{"formula": "tetragonal perovskite RuSrO3", "sg": "#140", "xc": "DFT-r2SCAN", "magnetization M [μB per atom]": 0.40, "measured": "RuSrO3 (orthorhombic distorted perovskite (GdFeO3 type), Pnma): saturation moment per atom = 0.28 μB (high-field magnetization)"}
{"formula": "LiCa2PSe", "sg": "P4/mmm", "case": "-1.5% biaxial strain in the (001) plane", "xc": "GW (G₀W₀@r2SCAN)", "computed minimum direct band gap [eV]": 2.593}
{"formula": "SnTiCu", "sg": "#186", "xc": "DFT-r2SCAN", "electronic DOS in a window of about ±0.2 eV centered on the Fermi energy [states/eV per atom]": 0.494, "isotropically averaged Drude plasma energy [eV]": 2.619, "ab-plane unscreened plasma frequency [eV]": 1.580, "free-carrier plasma energy in the c direction [eV]": 3.949, "direction-averaged ρλ [10⁻¹⁶ Ω m²]": 23.64, "ρ0λ within the basal plane [10⁻¹⁶ Ω m²]": 59.71}
{"formula": "Sr3V2O8", "sg": "R-3m", "case": "-3.6% biaxial strain in the (0001) plane", "xc": "DD-RSH-CAM", "computed bandgap [eV]": 7.17, "measured": "unstrained Sr3V2O8 (R-3m): band gap = 3.45 eV (powder, 295 K, UV-visible diffuse reflectance)"}
{"formula": "VSe2", "sg": "#186", "case": "lattice parameters set to VS2 values", "xc": "BEEF-vdW", "remark": "doubtful: it relaxed to a cell whose proportions differ from the given one's by over 8%", "electronic DOS in a window of about ±0.2 eV centered on the Fermi energy [states/eV per atom]": 0.792}
{"formula": "Sn2Pb3MgS6", "sg": "#156", "xc": "DFT-HSE06", "computed minimum direct band gap [eV]": 0.495, "hole conductivity effective mass (directional harmonic mean) [mₑ]": 0.165}
{"formula": "Co4Y2SiGeAs2", "sg": "#38", "xc": "DFT-PBEsol", "bulk modulus K [GPa]": 140}
{"formula": "WTaGeSi3", "sg": "#99", "xc": "DFT-r2SCAN", "phonon-induced electrical resistivity parallel to the basal plane at 300 K [μΩ cm]": 11.59, "e-ph resistivity at 300 K (I ∥ c) [μΩ cm]": 38.36, "total EPC strength λ": 0.200, "electron mean free path at 300 K [nm]": 14.92}